Computed values

Compound  Symmetry  Case  Theory  Remark  Result  experiment
Ca3Ga8 intermetallic  Immm  (001) in-plane biaxial strain of +2%  r2SCAN  -  lattice constant a 4.352 Å; b lattice parameter 4.380 Å; length of lattice vector c 25.25 Å; mass density 4.679 g/cc; average distance from each atom to its closest neighbor 2.711 Å; shortest Ca nearest-neighbour distance 3.241 Å  -
Nb3V2N5 (niobium vanadium nitride)  I4/mmm  -  PET-OMat-S (machine-learned potential)  -  lowest zone-center optical phonon frequency (negative if imaginary) -85.76 cm⁻¹  -
ordered Sn0.5Ge0.25Si0.25O2  Cmmm  under uniaxial strain of -0.75% in the [010] direction  PBEsol  -  ΔE vs. the undeformed cell 0.933 meV/atom; applied uniaxial stress (σ > 0 for tension) -3.402 GPa  -
Pd2Si (palladium silicide)  P63/mmc  -  revTPSS  -  computed energy gap 0.00 eV  Pd2Si (P-62m): band gap = 0 eV (a metal, no gap)
moncheite (PtTe2)  -  -  PBEsol  -  resistivity–mean free path product in the basal plane 15.61 10⁻¹⁶ Ω m²; ρλ product along [001] 17.62 10⁻¹⁶ Ω m²  -
hexagonal TiBaS3  P63/mmc  -  PBE  -  lattice constant a 6.811 Å; length of lattice vector c 5.840 Å; mass density 3.983 g/cc; average distance from each atom to its closest neighbor 2.630 Å  a = 6.743, c = 5.832 Å (2H-BaNiO3 type)
orthorhombic Mo2C  -  under 7.5 GPa  PBE  -  V/N 12.3 Å^3/atom  -
AuIn2Sb2 (gold indium antimonide)  P-3m1  under 0.5 GPa  SevenNet-l3i5 (machine-learned potential)  -  V/N 25.3 Å^3/atom  -
Cd2BiAsS6  P-31m  P-31m order with 33% unlike pairs  PBE  -  energy difference ΔE with respect to the P-31m arrangement having 67% dissimilar-atom pairs 19.73 meV/atom  -
TaLi2PO6  R-3  -  PBE  -  C33 313.6 GPa; C44 149.9 GPa  -
hexagonal Laves phase Os2Zr  -  (0001) in-plane biaxial strain of +1.2%  PBEsol  -  DOS within ~0.4 eV of EF 0.923 states/eV per atom; ΔE vs. the undeformed cell 6.754 meV/atom; direction-averaged in-plane stress σip (positive for tension) 5.157 GPa  -
Na2ZnO2 (sodium zinc oxide)  P21/c  -  vdW-DF-cx  -  formation energy -1.54 eV/atom  Na2ZnO2 (phase not stated): formation enthalpy = -188 kcal/mol (298 K)
ordered Cd0.25Zn0.75S0.5Se0.5  P3m1  with the lattice vectors of MgZn3S2Se2  PBE  without LO-TO splitting  maximum zone-center phonon frequency (no LO-TO splitting) 316 cm⁻¹  -
PdCuPtSn intermetallic  F-43m  -  PBEsol  -  DOS within ~0.2 eV of EF 0.416 states/eV per atom; average Fermi velocity 8.446 10⁵ m/s  -
ordered Ga1.5Al0.5O3  Cm  under uniaxial strain of +2% in the [010] direction  PBEsol  -  computed energy gap 2.58 eV  Ga1.5Al0.5O3 (alloy, monoclinic beta, C2/m): band gap = 5.15 eV (film, XPS energy loss onset)
TiSiC2  R3m  (0001) in-plane biaxial strain of +2%  PET-MAD-S 1.6+D3(BJ) (machine-learned potential)  -  ΔE vs. the undeformed cell 11.39 meV/atom; direction-averaged in-plane stress σip (positive for tension) 7.626 GPa  -